Simulation summary

We ran PBE0 on a gallium atom occupying an indium lattice site (GaIn) in CuAu-ordered AlAs2In (P-4m2) (site fraction 1/8) and found that its theoretical maximum bandgap in the neighbourhood of the Fermi energy is 2.456 eV and its theoretical E_LUMO − E_HOMO is 2.456 eV.
When a neutral Si-on-Ge antisite (site 2 of 4) in Si8CGe7 (P1) (32-atom cell) is calculated with GFN1-xTB (tight binding), the theoretical maximum bandgap in the neighbourhood of the Fermi energy is 0.340 eV and the theoretical E_LUMO − E_HOMO is 0.340 eV.
We ran HSE06@PBE on a neutral vacant carbon site (VC) (site 3 of 3) in 6H-CSi (P6_3mc) (calculated in a cell of 48 atoms) and found that its theoretical maximum bandgap in the neighbourhood of the Fermi energy is 1.159 eV and its theoretical E_LUMO − E_HOMO is 0.130 eV. As measured, undoped CSi (6H, P63mc) has a band gap of 3.0 eV (UV-Vis-NIR transmission).
When a cadmium atom occupying an aluminum lattice site (CdAl) in rhombohedral AlGa2InO6 (R3) (site fraction 1/4) is calculated with LAK, the theoretical maximum bandgap in the neighbourhood of the Fermi energy is 2.978 eV and the theoretical E_LUMO − E_HOMO is 0.000 eV.
We ran DFT-PBEsol on trigonal Cr2K3NaO8 (P-3m1) and found that its theoretical maximum bandgap in the neighbourhood of the Fermi energy is 2.945 eV and its theoretical E_LUMO − E_HOMO is 2.945 eV.
We ran HSE06@PBE on a bromine atom occupying an iodine lattice site (BrI) in matlockite-type BaFI (P4/nmm) (site fraction 1/8) and found that its theoretical maximum bandgap in the neighbourhood of the Fermi energy is 5.071 eV and its theoretical E_LUMO − E_HOMO is 5.071 eV.
When a fluorine atom occupying an oxygen lattice site (FO) (site 1 of 2) in trigonal Mg2O4Si (P-3m1) (site fraction 1/24) is calculated with PBE0@PBE, the theoretical maximum bandgap in the neighbourhood of the Fermi energy is 3.639 eV, the theoretical E_LUMO − E_HOMO is 2.751 eV, the total magnetic moment per cell is 1 Bohr magnetons and the largest atomic spin magnetic moment is 0.299 Bohr magnetons. As measured, undoped Mg2O4Si (forsterite, Pnma) has a band gap of 8.7 eV (300 K, normal-incidence specular reflectance).
We ran DFT-PBEsol on trigonal C2HfSi (P3m1) and found that its theoretical maximum bandgap in the neighbourhood of the Fermi energy is 0.856 eV and its theoretical E_LUMO − E_HOMO is 0.856 eV.
When Al6As2PSb3 (P31m) is calculated with WC, the theoretical maximum bandgap in the neighbourhood of the Fermi energy is 0.268 eV and the theoretical E_LUMO − E_HOMO is 0.268 eV.
When a neutral vacant oxygen site (VO) (next to 1 Al) in orthorhombic AlBi2CoO6 (Pmm2) (calculated in a cell of 30 atoms) is calculated with r²SCAN+rVV10 (remark: not the ground state), the theoretical maximum bandgap in the neighbourhood of the Fermi energy is 0.445 eV and the theoretical E_LUMO − E_HOMO is 0.000 eV.
We ran DFT (LDA) on a neutral vacant magnesium site (VMg) (site 2 of 2) in orthorhombic Mg3O8Zn5 (Amm2) (calculated in a cell of 32 atoms) (remark: doubtful: the moment doesn't fit the electron count, so bands are partly filled on this k-mesh) and found that its theoretical maximum bandgap in the neighbourhood of the Fermi energy is 1.558 eV and its theoretical E_LUMO − E_HOMO is 0.000 eV.
When a neutral vacant oxygen site (VO) (site 3 of 3) in tetragonal KLaO6Ti2 (P4/mmm) (calculated in a cell of 40 atoms) is calculated with vdW-DF (remark: doubtful: the moment doesn't fit the electron count, so bands are partly filled on this k-mesh), the theoretical maximum bandgap in the neighbourhood of the Fermi energy is 2.363 eV and the theoretical E_LUMO − E_HOMO is 0.000 eV.
When tetragonal LaNbO4 (I4_1/a) is calculated with DFT-HSE06, the theoretical maximum bandgap in the neighbourhood of the Fermi energy is 5.722 eV and the theoretical E_LUMO − E_HOMO is 5.722 eV. Experiment gives LaNbO4 (monoclinic fergusonite, C2/c) a band gap of 4.35 eV (powder, UV-vis diffuse reflectance).
We ran DFT (LDA) on a two-dimensional structure of MoSe2 and found that its theoretical maximum bandgap in the neighbourhood of the Fermi energy is 1.598 eV and its theoretical E_LUMO − E_HOMO is 1.598 eV.
We ran HSEsol on a neutral vacant sulfur site (VS) (site 3 of 3) in trigonal Mo4S3Se5 (P3m1) (calculated in a cell of 36 atoms) (remark: doubtful) and found that its theoretical maximum bandgap in the neighbourhood of the Fermi energy is 0.243 eV.
We ran HSE06@PBE on monoclinic S5Se3Sn4 (Pm) and found that its theoretical maximum bandgap in the neighbourhood of the Fermi energy is 1.068 eV and its theoretical E_LUMO − E_HOMO is 1.068 eV. Experimentally, SnS1.25Se0.75 (alloy, P-3m1) has an optical gap of 1.71 eV (300 K, piezoreflectance).